DFT results

Task: estimate the DFT (PBEsol) result for tetragonal PbPd2Y2 (P4/mbm).
Answer: volume 21.8 Å³/atom
When it is measured, the volume is 21.95 Å³/atom (diffraction).

Task: estimate the DFT (PBE) result for a neutral N interstitial in orthorhombic TiHfN (Cmmm) (24-atom cell).
Answer: density of states within about 0.4 eV of the Fermi level 0.462 states/eV per atom

Task: estimate the DFT (LDA) result for a neutral H interstitial in WMoSe4 (P-6m2) (24-atom cell, from the pure elements) (remark: doubtful: it includes the strain energy of another functional's geometry).
Answer: defect formation energy 0.83 eV

Q: What does SCC-DFTB (tight binding) give for the (11-20) surface of hcp Ag (P6_3/mmc) (4.4 Å film)?
A: The density of states within about 0.2 eV of the Fermi level is 0.363 states/eV per atom.

Task: estimate the DFT (PBEsol) result for a film, in (100) orientation, of PdHf2 (about 8 Å thick, with Ag for the outermost Pd).
Answer: mean distance to the nearest neighbour 2.832 Å, height between the outermost atoms 6.587 Å and distance from a replaced site to the nearest atom of the rest of the film 2.906 Å

Task: estimate the DFT (PBEsol) result for the (001) surface of cubic Au (Fm-3m) (6.1 Å film).
Answer: density of states within about 0.2 eV of the Fermi level 0.314 states/eV per atom

Task: estimate the HSE06@PBE result for a neutral Te vacancy defect (site 3 of 4) in trigonal ordered W0.5Mo0.5Te2 (P-3m1) (36-atom cell).
Answer: calculated widest gap near the Fermi level 0.792 eV and calculated gap between filled and empty levels 0.792 eV

Task: estimate the r2SCAN+D3(BJ) result for a neutral Zr-on-Hf antisite defect in trigonal ZrHfSe2Te2 (P-3m1) (24-atom cell).
Answer: density of states within about 0.4 eV of the Fermi level 0.221 states/eV per atom

Q: What does HSE06@PBE give for a 2D form of rhombohedral TlLuPI (R3m) (3 layers) (remark: doubtful)?
A: The electron affinity is 4.25 eV.

Q: What does MACE-MPA-0 (machine-learned potential) give for tetragonal SnZrHf2O8 (I-42m)?
A: The highest zone-centre vibration of the computed cell is 695.5 cm⁻¹.

Q: What does PBE+D3 give for a 2D form of Janus SnSSe (4 layers)?
A: The hole mass (harmonic mean over directions) is 0.406 m_e.

Task: estimate the DFT (r2SCAN) result for Heusler SnAg2Li.
Answer: density of states within about 0.4 eV of the Fermi level 0.232 states/eV per atom